Calculations on purple gold (Al2Au) ((111) biaxial strain, ε = -0.5%) with DFT-r2SCAN yield a cell volume per atom of 18.0 Å³/atom. Experimentally, unstrained Al2Au (Fm-3m) has a volume of 18.00 Å³/atom (diffraction).
With optB88-vdW, we obtain for Ga2In3P4Sb [R3m] a cell volume per atom of 25.9 Å³/atom.